magnesite (MgCO3) in R-3c was studied in DFT (PBE), where its electron band mass equals 1.17 mₑ. ordered Ga<sub>0.5</sub>Al<sub>0.5</sub>As<sub>0.5</sub>Sb<sub>0.5</sub> in P3m1, #156 (-1.6% [0001] uniaxial strain) was studied in DFT (PBE), where its strain energy per atom equals 2.483 meV per atom and its uniaxial stress σ (positive in tension) equals -1.810 GPa. Within LAK, VPbO4 in Cmmm (remark: not the ground state) is found to have a theoretical energy gap of 0.0 eV. Within DFT (PBE), MnSe in P63/mmc is found to have a net magnetization of 0.0 μB per atom. Nb<sub>3</sub>WO<sub>8</sub> (niobium tungsten oxide) in Cmmm, #65 (pressure: 6 GPa) was studied in r2SCAN meta-GGA, where its longest W–neighbour distance in the first coordination sphere equals 2.022 angstrom and its volumetric strain equals -2.180 %. alpha-CsSnI3 in Pm-3m (+2.4% uniaxial strain along [111]) was studied in r2SCAN meta-GGA, where its strain energy per atom equals 1.198 meV per atom and its uniaxial stress σ (positive in tension) equals 0.332 GPa. Within DFT-LDA, FeZr<sub>2</sub>Se<sub>2</sub>S<sub>2</sub> in Cm, #8 (remark: doubtful: it includes the strain energy of another functional's geometry) is found to have a heat of formation of -1.3 eV/atom. TaOS in Pmn2<sub>1</sub>, #31 (pressure: 1.5 GPa) was studied in DFT (PBEsol), where its atomic volume equals 15 Å³/atom. Within PET-OMat-S (machine-learned potential), MoVS4 in P-6m2 (remark: doubtful: it includes the strain energy of another functional's geometry) is found to have a heat of formation of -0.9 eV/atom. Sb2WO6 in Aea2 was studied in r2SCAN meta-GGA (remark: doubtful: it includes the strain energy of another functional's geometry), where its heat of formation equals -1.8 eV/atom. In experiments on TaVO5 (Pnma) at ambient pressure, the volume is 16.19 Å³/atom (diffraction). Within PET-MAD-S 1.6 (machine-learned potential), TaVO<sub>5</sub> (tantalum vanadium oxide) in I4mm, #107 (pressure: 4 GPa) is found to have an atomic volume of 16 Å³/atom. Within DFT (PBE), ordered Sn<sub>0.5</sub>Si<sub>0.25</sub>Ge<sub>0.25</sub>O<sub>2</sub> in Immm, #71 ((001) biaxial strain, ε = +3%) is found to have a theoretical smallest valence-to-conduction band gap at the same k-point of 0.377 eV. MnCs<sub>4</sub>As<sub>2</sub>Cl<sub>12</sub> in R-3m, #166 (-1.5% [1-100] uniaxial strain) was studied in DFT (PBE), where its net magnetization equals 0.3 μB per atom. Within r2SCAN meta-GGA, PbCaTi<sub>2</sub>O<sub>6</sub> (lead calcium titanium oxide) in P4/mmm, #123 is found to have an orientationally averaged effective hole mass (harmonic average) of 0.495 mₑ. Sr2RuO2S2 in Imm2 (-1% biaxial strain in the (001) plane) was studied in SevenNet-l3i5 (machine-learned potential), where its strain energy per atom equals 2.037 meV per atom and its mean in-plane stress σ<sub>∥</sub> (positive = tensile) equals -1.891 GPa. SnSi3O8 in P3m1 was studied in DFT-LDA, where its atomic volume equals 19 Å³/atom. Li<sub>5</sub>V<sub>2</sub>Fe<sub>5</sub>O<sub>12</sub> (lithium vanadium iron oxide) in C2, #5 was studied in PBE+U, where its atomic volume equals 10 Å³/atom. Within SevenNet-0+D3(BJ) (machine-learned potential), PbBi<sub>2</sub>ZrO<sub>6</sub> (lead bismuth zirconium oxide) in R3, #146 (R3 atomic arrangement with 20% mixed pairs) is found to have a relative energy vs. the R3 ordering with 100% heteroatomic pairs of 12.01 meV per atom. Within MACE-MPA-0 (machine-learned potential), Hf3ZrN4 in Pm-3m is found to have a B<sub>0</sub> of 275 GPa. Within vdW-DF-cx, MnCo<sub>6</sub> intermetallic in Cmcm, #63 (remark: doubtful: it includes the strain energy of another functional's geometry) is found to have a heat of formation of 0.2 eV/atom. ordered NaMnP<sub>0.25</sub>As<sub>0.75</sub> in Pmm2, #25 (ferromagnetic configuration) was studied in HSEsol, where its maximum site-projected spin moment equals 3.690 Bohr magnetons. Within MACE-MPA-0 (machine-learned potential), ordered Hf<sub>0.5</sub>Ti<sub>1.5</sub>AlC in P3m1, #156 is found to have an atomic volume of 15 Å³/atom. As measured, CuAlS2 (I-42d) has a volume of 18.38 Å³/atom (diffraction). Within PET-MAD-S 1.6 (machine-learned potential), CuAlS<sub>2</sub> (copper aluminum sulfide) in Pmn2<sub>1</sub>, #31 is found to have an atomic volume of 19 Å³/atom. Within DFT (PBE), YIn<sub>3</sub>Al<sub>2</sub>N<sub>6</sub> (yttrium indium aluminum nitride) in Cm, #8 (lattice parameters set to YSc<sub>3</sub>Al<sub>2</sub>N<sub>6</sub> values) is found to have a theoretical energy gap of 1.4 eV. ordered GeS<sub>0.125</sub>Se<sub>0.5</sub>Te<sub>0.375</sub> in Pm, #6 was studied in rev-vdW-DF2, where its theoretical smallest valence-to-conduction band gap at the same k-point equals 0.443 eV. ordered Ge<sub>2.5</sub>Si<sub>0.5</sub>N<sub>4</sub> in R-3m, #166 (-1.2% [1-100] uniaxial strain) was studied in r2SCAN meta-GGA, where its electron band mass equals 0.37 mₑ. K2NaAlF6 in Fm-3m (+1.5% biaxial strain in the (111) plane) was studied in DFT (PBE) (remark: doubtful), where its orientationally averaged effective hole mass (harmonic average) equals 4.117 mₑ. Fe<sub>2</sub>CoNiB<sub>2</sub> (iron cobalt nickel boride) in Fmm2, #42 ((001) biaxial strain, ε = +0.75%) was studied in DFT-LDA, where its near-Fermi-level density of states (DOS, window half-width ≈ 0.2 eV) equals 1.108 states/eV per atom, its DOS spin polarization near E<sub>F</sub> equals -30.81 %, its maximum site-projected spin moment equals 1.362 Bohr magnetons, its strain energy per atom equals 0.879 meV per atom and its mean in-plane stress σ<sub>∥</sub> (positive = tensile) equals 2.762 GPa. In experiments on unstrained CsPbBr1.5Cl1.5 (alloy, Pnma), the band gap is 2.6 eV (diffuse reflectance). Cs2Pb2Cl3Br3 in P-4m2 (+2% biaxial strain in the (001) plane) was studied in HSE06@PBE, where its theoretical smallest valence-to-conduction band gap at the same k-point equals 2.301 eV. Experiment gives GaAs (P63mc) a highest zone-centre phonon of 267 cm⁻¹ (nanostructure, Raman scattering at room temperature). Within DFT (PBEsol), wurtzite GaAs (under uniaxial strain of +3.6% in the [0001] direction, other dimensions fixed) (remark: without LO-TO splitting) is found to have an ω<sub>max</sub>(Γ) of 256 cm^-1. Within DFT (PBEsol), Ta<sub>2</sub>NbGe<sub>6</sub> (tantalum niobium germanide) in C222, #21 is found to have a near-Fermi-level density of states (DOS, window half-width ≈ 0.2 eV) of 0.388 states/eV per atom. Within DFT (PBE), GeSi<sub>2</sub>N<sub>4</sub> in Pm, #6 ((001) biaxial strain, ε = +3%) is found to have a longest Si–neighbour distance in the first coordination sphere of 1.813 angstrom and a lattice strain Δd/d<sub>0</sub> of the (001) planes of -2.142 %.